DFT results

diamond cubic Si / RPBE / static dielectric constant 12.8; vs expt.: static permittivity 11.9 (diamond structure, 298 K)
Cs2 Ge3 Mg1 Se8 (P2₁2₁2₁) / DFT-PBE / lattice constant a 7.824 Å / lattice constant b 13.874 Å / lattice constant c 18.041 Å; vs expt.: a = 7.663, b = 12.724, c = 17.772 Å (293 K, diffraction, on the paper's own axes)
CuSiO₃·H₂O (R3̄) / revPBE+D3 / elastic constant C33 153 GPa / elastic constant C44 37.7 GPa / elastic constant C66 38.2 GPa
spinel ZnGa2O4 (Fd-3m) / DFT-PBEsol / lattice constant a 8.339 Å; vs expt.: a = 8.34 Å (H1_1 (spinel type), diffraction)
tetragonal LaOCl, on the r2SCAN structure / r2SCANh / theoretical band gap 5.47 eV
rutile NiF₂ / r2SCAN+U / bulk modulus 125 GPa; vs expt.: bulk modulus 119.75 GPa (298 K, isothermal)
rock-salt EuSe (Fm-3m) / r2SCAN+D4 / elastic constant C33 126 GPa / elastic constant C44 24.4 GPa / elastic constant C66 24.4 GPa; vs expt.: C44 22.8 GPa (NaCl type, single crystal)
O2 Sr1 (I4/mmm) / revPBE+D3 / lattice constant a 3.548 Å / lattice constant c 6.758 Å; vs expt.: a = 3.567, c = 6.616 Å (tetragonal CaC2 type)
K2Mo2O7 (P-1) / RPBE (remark: it relaxed far from the starting structure; of the electrons alone, at long wavelengths) / refractive index 1.68 / birefringence 0.214
chalcopyrite CdSnAs₂ / r2SCAN+D3 / longitudinal speed of sound 4.03 km/s / transverse speed of sound 2.13 km/s / Debye temperature 232 K; vs expt.: transverse speed of sound 2.06 km/s, Debye temperature 234.4 K (T to 0 K)
hexagonal La2O3 (P-3m1) / r2SCAN+D4 / volume 16.3 Å³/atom; vs expt.: La2O3 (Ia-3): volume 18.62 Å³/atom (diffraction)
Heusler Ni₂MnSn / B3LYP / volume 14.4 Å³/atom; vs expt.: volume 13.85 Å³/atom (diffraction)
Cl3 Hg1 Tl1 (Pnma) / r2SCAN-L / theoretical band gap 2.82 eV; vs expt.: band gap 2.74 eV (single crystal, 292 K, optical absorption edge)
L12-ordered CrPt₃ / PBE0 / volume 14.9 Å³/atom; vs expt.: volume 14.52 Å³/atom (diffraction)
spinel ZnCr₂O₄ / rev-vdW-DF2 / bulk modulus 186 GPa; vs expt.: bulk modulus 183.1 GPa (spinel)
Ba1 Ga4 Se7 (Pc) / SCAN / formation energy -0.97 eV/atom
B33 ZrNi (Cmcm) / optB86b-vdW / longitudinal speed of sound 5.13 km/s / transverse speed of sound 2.27 km/s / Debye temperature 294 K; vs expt.: Debye temperature 270 K (CrB type)
greenockite (CdS) / BLYP / highest phonon at Γ with LO-TO splitting 266 cm⁻¹; vs expt.: zone-centre LO phonon 305 cm⁻¹ (bulk value, Raman)
Br2 Hg3 Se2 (C2/m) / r2SCAN, corrected for spin-orbit coupling / theoretical least direct gap 1.89 eV; vs expt.: band gap 2.22 eV (direct)
Cr3Si-type Nb₃Al / DFT-r2SCAN / lattice constant a 5.181 Å; vs expt.: a = 5.182 Å (polycrystal, X-ray diffraction)
skutterudite CoAs₃ / r2SCANh / theoretical least direct gap 0.63 eV; vs expt.: band gap 0.18 eV (skutterudite, polycrystal, hot-pressed, resistivity)
V2CAs (P63/mmc) / DFT-PBE / net magnetic moment 0.00 μB/atom
In1 P2 Se6 Tl1 (P1̄) / HSEsol / volume 26.8 Å³/atom; vs expt.: volume 26.06 Å³/atom (175 K, diffraction)
Al2 Ni1 Y1 (Cmcm) / r2SCAN+D4 / lattice constant a 4.022 Å / lattice constant b 10.248 Å / lattice constant c 6.814 Å
crednerite (CuMnO₂) / optB88-vdW / lattice constant a 5.603 Å / lattice constant b 2.878 Å / lattice constant c 5.926 Å / cell angle β 103.84 degrees; vs expt.: a = 5.592, b = 2.883, c = 5.892 Å (on the paper's own axes)
inverse spinel MgFe₂O₄ (Imma) / HSEsol / bulk modulus 196 GPa; vs expt.: MgFe2O4 (spinel, Fd-3m): bulk modulus 170.5 GPa (300 K, powder XRD equation of state)
Cl4 Se1 (C2/c) / r2SCAN0 / formation energy -0.37 eV/atom; vs expt.: formation enthalpy -183 kJ/mol, or -0.379 eV/atom (298 K)
InPS4 (I-4) / AM05 / volume 25.2 Å³/atom; vs expt.: volume 23.87 Å³/atom (diffraction)
Au1 Cd1 Cs1 S2 (Cmme), on the r2SCAN+rVV10 structure / PBE0 / theoretical least direct gap 3.99 eV
rock-salt NaF (Fm3̄m), on the r2SCAN structure / r2SCANh / theoretical band gap 8.33 eV; vs expt.: band gap 11.6 eV (NaCl structure)
S3 Sn1 Tl2 (C2/m), on the r2SCAN+rVV10 structure / r2SCAN+rVV10 with independent particles and HSE06's gap, where absorption reaches 1 per μm (remark: by direct transitions alone, 0.27 eV above the indirect gap) / theoretical optical gap 1.67 eV; vs expt.: band gap 1.44 eV (indirect)
TlAsSe2 (P21/c) / AM05 / volume 27.7 Å³/atom; vs expt.: volume 27.29 Å³/atom (293 K, diffraction)